Computed values

Task: estimate the PBE result for the S_As defect in löllingite (iron diarsenide) (1 in 16).
Answer: calculated HOMO-LUMO gap 0.000 eV

Q: What does PET-OMat-S (machine-learned potential) give for trigonal Sn₆Cu₂Au₃Co (space group P3̄m1)?
A: The atomic volume is 21.0 Å3/atom.

Task: estimate the PBE result for the (11-20) surface of Cd5S3Se2 (space group R3m) (4.3 Å film).
Answer: E_vac − E_VBM 5.91 eV

Q: What does PBEsol give for the B_C defect in rock-salt titanium carbide (space group Fm3̄m) (1 in 27) (remark: doubtful: it includes the strain energy of another functional's geometry)?
A: The substitutional energy is 1.07 eV.

Task: estimate the PBEsol result for the (110) tetragonal InScYN₃ surface (space group I4mm) (4.7 Å film).
Answer: EA 3.00 eV

Q: What does Stillinger-Weber (force field) give for rhombohedral ZnCdSe₂ (space group R3m)?
A: The atomic volume is 25.1 Å3/atom.

Task: estimate the PBE0@PBE result for the (110) chalcopyrite magnesium silicon nitride surface (space group I4̄2d) (4.9 Å film).
Answer: calculated E_gap 4.01 eV
When bulk MgSiN2 (wurtzite-type superstructure, orthorhombic, Pna21) is measured, the band gap is 5.6 eV (powder, X-ray absorption and emission spectroscopy).

Task: estimate the PBE result for the (112̄0) rhombohedral AlGaAsSb surface (space group R3m) (6.3 Å film).
Answer: surface energy per unit area 0.55 J m-2

Q: What does LAK give for the (11-20) surface of Pb2SeTe (space group R-3m) (9.0 Å film)?
A: The EA is 3.58 eV.

Task: estimate the PBE+D3(BJ) result for the (010) orthorhombic AlGaInP₃ surface (space group Imm2) (9.9 Å film).
Answer: EA 4.40 eV

Q: What does HSE06@PBE give for rhombohedral silver sulfide bromide (space group R3)?
A: The calculated largest energy gap near the Fermi level is 1.484 eV and the calculated HOMO-LUMO gap is 1.484 eV.
As measured, Ag3SBr (cubic anti-perovskite, Pm-3m) has a band gap of 0.97 eV (film, photothermal deflection spectroscopy).

Q: What does PBEsol give for the Mn_Mo defect in rhombohedral molybdenum trifluoride (space group R3̄c) (1 in 8) (remark: doubtful)?
A: The maximum spin magnetic moment on a single atom is 4.381 μB.